## calomel (mercury(I) chloride)
SCAN results
calculated direct gap Eg^dir: 3.73 eV

## LaCuOTe (lanthanum copper oxytelluride) [P4/nmm, #129], structure relaxed at the r²SCAN level
r²SCANh results
calculated direct gap Eg^dir: 2.15 eV
measured: band gap = 2.31 eV (298 K, bulk sample)

## ReCl3 [R-3m]
revPBE+D3 results
calculated direct gap Eg^dir: 0.88 eV

## CdP4 [P21/c]
OFR2 results
calculated direct gap Eg^dir: 0.53 eV
measured: band gap = 1.0 eV (monoclinic)

## NaCl-type potassium hydride
r²SCAN+rVV10 results
calculated direct gap Eg^dir: 3.82 eV

## BaMgF4 (barium magnesium fluoride) [Cmc2_1, #36]
revPBE+D3 results
calculated direct gap Eg^dir: 7.22 eV
measured: optical gap = 9.5 eV (absorption onset from transmission and excitation spectra)

## galenobismutite (Bi2PbS4)
HSE06 results
remark: it relaxed far from the starting structure
calculated direct gap Eg^dir: 1.76 eV

## BiTeI (bismuth telluroiodide) [P3m1, #156], geometry optimized at the r²SCAN+rVV10 level
mTASK results
calculated direct gap Eg^dir: 2.15 eV
measured: BiTeI (P-3m1): band gap = 0.38 eV

## double perovskite strontium yttrium tantalate
HSE06 results
calculated direct gap Eg^dir: 5.55 eV
measured: optical gap = 4.7 eV (at room temperature, from the onset of optical absorption)

## Cs2HgSe2 (cesium mercury selenide) [Pbam, #55]
B3LYP results
calculated direct gap Eg^dir: 2.98 eV
measured: band gap = 2.9 eV (powder, diffuse reflectance)

## monoclinic neodymium dititanate [P2_1, #4]
r²SCANh results
remark: 4f levels left out
calculated direct gap Eg^dir: 4.29 eV

## KInSe2 [C2/c], on the r2SCAN+rVV10 structure
HISS results
calculated direct gap Eg^dir: 2.93 eV
measured: KInSe2 (C2/c): optical gap = 2.71 eV (at an unstated temperature, from a Tauc plot of absorption, on a film)